We ran DFT (PBE) on FeNi3B4 (Cm) and found that its D(E) averaged from about 0.2 eV below to about 0.2 eV above E_F is 0.376 states/eV per atom, its spin polarisation in the vicinity of the Fermi level is 21.80 % and its maximum local spin moment is 0.464 μ_B. When Sn3Al (P4/mmm) (keeping the In3Al lattice) is calculated with DFT (PBEsol), the D(E) averaged from about 0.2 eV below to about 0.2 eV above E_F is 0.562 states/eV per atom. We ran DFT (PBEsol) on W3Ag (R-3m) and found that its D(E) averaged from about 0.2 eV below to about 0.2 eV above E_F is 0.575 states/eV per atom, its avg. Fermi velocity v_F is 4.760 10⁵ m/s, its unscreened plasma energy in the basal plane is 5.375 eV, its orientationally averaged ρλ figure of merit is 10.05 10⁻¹⁶ Ω m², its product of resistivity and electron mean free path in the ab plane is 9.962 10⁻¹⁶ Ω m² and its (ρλ)_c is 10.23 10⁻¹⁶ Ω m². When Ge4Si3C (P3m1) is calculated with MS2, the D(E) averaged from about 0.2 eV below to about 0.2 eV above E_F is 0.078 states/eV per atom. We ran vdW-DF-C09 on KLaHfNbO6 (F-43m) and found that its D(E) averaged from about 0.2 eV below to about 0.2 eV above E_F is 0.257 states/eV per atom. Measurements on SrRuO3 (perovskite, Pnma) find an ordered moment of 1.4 μB (for Ru, neutron diffraction). We ran DFT-LDA on SrRuO3 (SRO) (I4/mcm) and found that its D(E) averaged from about 0.2 eV below to about 0.2 eV above E_F is 0.754 states/eV per atom, its spin polarisation in the vicinity of the Fermi level is -10.93 % and its maximum local spin moment is 0.778 μ_B. We ran DFT (PBEsol) on CoPt2Cu (I-4m2) and found that its D(E) averaged from about 0.2 eV below to about 0.2 eV above E_F is 1.034 states/eV per atom, its avg. Fermi velocity v_F is 2.637 10⁵ m/s, its spin polarisation in the vicinity of the Fermi level is -47.88 %, its maximum local spin moment is 1.783 μ_B, its polarization-averaged intraband plasma energy is 4.711 eV and its unscreened plasma energy in the basal plane is 4.995 eV. We ran DFT (PBE) on WSnO4 (P4/mmm) (under biaxial strain of -2.4% in the (110) plane) and found that its D(E) averaged from about 0.2 eV below to about 0.2 eV above E_F is 0.638 states/eV per atom and its mean in-plane stress (negative in compression) is -13.72 GPa. When LiAlNb2O6 (Pmm2) (at 8 gigapascals) is calculated with LAK, the D(E) averaged from about 0.2 eV below to about 0.2 eV above E_F is 0.276 states/eV per atom. When B2 CoAl (Pm-3m) (+0.75% uniaxial strain along [001]) is calculated with WC, the D(E) averaged from about 0.2 eV below to about 0.2 eV above E_F is 0.408 states/eV per atom. As measured, MnBi (P63/mmc) has an ordered moment of 3.9 μB (for Mn, at 5 K, by neutron diffraction, on a single crystal). When MnBi (manganese bismuth) (P6_3/mmc) (under biaxial strain of -2.25% in the (11-20) plane) is calculated with revTPSS, the D(E) averaged from about 0.2 eV below to about 0.2 eV above E_F is 0.502 states/eV per atom, the avg. Fermi velocity v_F is 5.348 10⁵ m/s, the spin polarisation in the vicinity of the Fermi level is 0.77 % and the maximum local spin moment is 3.336 μ_B. When NbTi (Pm-3m) (keeping the NbRu lattice) is calculated with SCAN, the D(E) averaged from about 0.2 eV below to about 0.2 eV above E_F is 1.661 states/eV per atom and the avg. Fermi velocity v_F is 4.507 10⁵ m/s.